- Ba3Cr2S6 in R-3c, #167, neutral barium interstitial, cell size N_atoms = 44: DD-RSH-CAM (remark: not the ground state) calculated widest gap near the Fermi level 2.306 eV, calculated gap between filled and empty levels 2.306 eV, net spin moment of the cell 26 μB, largest spin moment on one atom 3.748 μB
- reidite (zirconium silicate), ruthenium on the zirconium site, 1 out of 4: r²SCAN+rVV10 calculated widest gap near the Fermi level 0.785 eV, calculated gap between filled and empty levels 0.681 eV; vs expt.: undoped ZrSiO4 (phase not stated): band gap = 6.5 eV (approximate)
- orthorhombic Ba2SiO4 in Pnma: DFT-HSE06 calculated widest gap near the Fermi level 6.422 eV, calculated gap between filled and empty levels 6.422 eV
- TiO2-II in Pbcn, Ba substituting for Ti, 1 in 16: DD-r²SCANH calculated widest gap near the Fermi level 3.715 eV, calculated gap between filled and empty levels 3.715 eV; vs expt.: TiO2 (Pbcn): band gap = 3.18 eV (powder, nanostructure, valence-loss EELS and UV-VIS diffuse reflectance)
- Sr2LaNbN4 in Pmn21, #31, neutral lanthanum interstitial, cell size N_atoms = 32: DD-r²SCANH calculated widest gap near the Fermi level 1.626 eV, calculated gap between filled and empty levels 0.728 eV, net spin moment of the cell 3 μB, largest spin moment on one atom 0.110 μB
- Li2YScSe4 in P2/m, #10: DFT-PBEsol calculated widest gap near the Fermi level 1.141 eV, calculated gap between filled and empty levels 1.141 eV
- Pb4SSe3 in P4/mmm, neutral Se interstitial, 32-atom cell: DFT-HSE06 calculated widest gap near the Fermi level 0.742 eV, calculated gap between filled and empty levels 0.742 eV
- Al6Ge5 in R-3c, #167, bromine on the germanium site (4-fold site), 1 out of 20: DFT-HSE06 calculated widest gap near the Fermi level 0.428 eV, calculated gap between filled and empty levels 0.000 eV
- molybdenum trioxide-II, tellurium on the molybdenum site, 1 out of 8: N12-SX calculated widest gap near the Fermi level 2.777 eV, calculated gap between filled and empty levels 2.777 eV; vs expt.: undoped MoO3 (α): band gap = 3.0 eV (approximate, reported values vary from 2.7 to 3.2 eV)
- ZnTe in F-43m, V substituting for Zn, 1 in 16: DFT-r2SCAN (remark: doubtful: the run may have ended in a false, metastable or unconverged electronic or spin state) calculated widest gap near the Fermi level 0.974 eV, calculated gap between filled and empty levels 0.000 eV; vs expt.: undoped ZnTe (F-43m): band gap = 2.26 eV (298 K)
- silica (SiO2) in C2/c, #15, tellurium on the silicon site (site 1 of 2), 1 out of 12: DFT-HSE06 calculated widest gap near the Fermi level 5.293 eV, calculated gap between filled and empty levels 5.293 eV; vs expt.: undoped SiO2 (quartz, P3121): band gap = 9.0 eV (approximate)
- germanium disulfide (GeS2) in P42/nmc, #137: DD-r²SCANH calculated widest gap near the Fermi level 2.679 eV, calculated gap between filled and empty levels 2.679 eV; vs expt.: GeS2 (phase not stated): band gap = 3.4 eV
- delafossite LaCuO2: PBEsol0 calculated widest gap near the Fermi level 4.655 eV, calculated gap between filled and empty levels 4.655 eV
- bixbyite gadolinium oxide, phosphorus on the oxygen site, 1 out of 24: HISS (remark: doubtful) calculated widest gap near the Fermi level 2.360 eV; vs expt.: undoped Gd2O3 (cubic, Ia-3): band gap = 5.4 eV
- TiSn4S5Se5, bismuth on the sulfur site (site 1 of 5) in a sheet, 1 out of 10: DFT-HSE06 calculated widest gap near the Fermi level 0.746 eV, calculated gap between filled and empty levels 0.000 eV
- Zn3Ta2O8 in C2/c, #15: HISS calculated widest gap near the Fermi level 6.418 eV, calculated gap between filled and empty levels 6.418 eV; vs expt.: band gap = 4.5 eV (powder, UV-Vis diffuse reflectance)
- LiHAlPO5 in P-1, neutral Al vacancy (site 2 of 2), 36-atom cell: MGGAC calculated widest gap near the Fermi level 6.281 eV, calculated gap between filled and empty levels 0.000 eV
- NaAlP2Se6, nanosheet: DFT-r2SCAN calculated widest gap near the Fermi level 2.622 eV, calculated gap between filled and empty levels 2.622 eV
- Mg2FeTaO6 in R3: r²SCAN+rVV10 (remark: not the ground state) calculated widest gap near the Fermi level 1.880 eV, calculated gap between filled and empty levels 1.880 eV
- magnesium selenide (MgSe) in Pmmn, #59, sulfur on the selenium site (site 2 of 2), S doping level: 2.78%: DFT-PBEsol calculated widest gap near the Fermi level 2.489 eV, calculated gap between filled and empty levels 2.489 eV; vs expt.: undoped MgSe (zincblende, F-43m): band gap = 4.0 eV
- Y3Sc2Al2N7 in C2/m, #12, sulfur on the nitrogen site (next to 3 Al and 3 Y), 1 out of 21: DFT-HSE06 calculated widest gap near the Fermi level 0.706 eV, calculated gap between filled and empty levels 0.000 eV
- low-pressure magnesium boron nitride, titanium on the magnesium site (3-fold site), 1 out of 24: DFT-HSE06 (remark: doubtful: the moment doesn't fit the electron count, so bands are partly filled on this k-mesh) calculated widest gap near the Fermi level 1.014 eV, calculated gap between filled and empty levels 0.000 eV, net spin moment of the cell 1 μB, largest spin moment on one atom 0.818 μB
- copper selenate (CuSeO4) in P-1, #2, hydrogen on the oxygen site (site 2 of 4), 1 out of 24: PBE0 calculated widest gap near the Fermi level 3.639 eV, calculated gap between filled and empty levels 3.639 eV, net spin moment of the cell 5 μB, largest spin moment on one atom 0.783 μB
- Cd2Zn5S7 in Cm, #8: r²SCAN50 calculated widest gap near the Fermi level 5.494 eV, calculated gap between filled and empty levels 5.494 eV